Simulation summary

Ge6SSe4Te in P3m1, neutral Te monovacancy, 48-atom host supercell, chemical potentials taken from the elemental phases by r²SCAN -> formation energy 1.7 eV
NbMoCu2Al8 in P312, neutral Cu vacancy (next to 9 Al and 3 Mo), 36-atom cell, from the pure elements by r²SCAN -> formation energy 1.3 eV
Zr3Zn3N in Fd-3m, Ti at the Zr position, 1/12 substitution by GGA-PBEsol -> density of states within about 0.4 eV of the Fermi level 0.661 states/eV per atom
AgSnAsTe3 in P21/m by GGA-PBEsol -> formation energy -0.1 eV per atom
Ga2Al2N3As in P1 by HSE -> density of states within about 0.4 eV of the Fermi level 0.030 states/eV per atom
Ti8AgAuGa6 in I4/mmm by r²SCAN -> formation energy -0.5 eV per atom
Co2FeSi in Fm-3m by HSE -> density of states within about 0.4 eV of the Fermi level 0.113 states/eV per atom, spin polarisation near the Fermi level 99.92 %, largest spin moment on one atom 3.310 μB [observed: ordered moment 2.6 μB (L2_1 full Heusler, for Fe, 300 K, XMCD at L2)]
(11-20)-oriented InGa3P3Sb surface in P3m1, 6.0 Å thick film by mBEEF -> ionization potential 5.5 eV
TaSn2S4Se2 in C2/m by r2SCAN+D3(BJ) -> density of states within about 0.4 eV of the Fermi level 0.242 states/eV per atom
(10-10)-oriented MoNi3 surface in P63/mmc, 4.3 Å thick film by r²SCAN -> density of states within about 0.2 eV of the Fermi level 0.713 states/eV per atom
AuAg3 in C2/m, neutral Ag monovacancy (next to 9 Ag and 3 Au), supercell of 36 atoms by r2SCAN+SOC -> density of states within about 0.4 eV of the Fermi level 0.264 states/eV per atom
TaMoS3Se in Cm, isolated sheet, 2L by rVV10 -> density of states within about 0.2 eV of the Fermi level 0.566 states/eV per atom
Mn3Co4Pt in P-4m2, Pd substituting for Co (site 3 of 3), 1 in 16 by PET-OMat-S (machine-learned potential) -> substitution energy 0.1 eV
(1 0 0)-oriented CuIn surface in I4/m, 4.7 Å thick film by HSE -> calculated band gap 0.0 eV
CeS2 in P4/nmm, P substituting for S (8-fold site), 1 in 16 by HSE -> largest spin moment on one atom 0.939 μB
Ca2La2Ru in P4/mmm by GGA-PBEsol -> density of states within about 0.4 eV of the Fermi level 0.963 states/eV per atom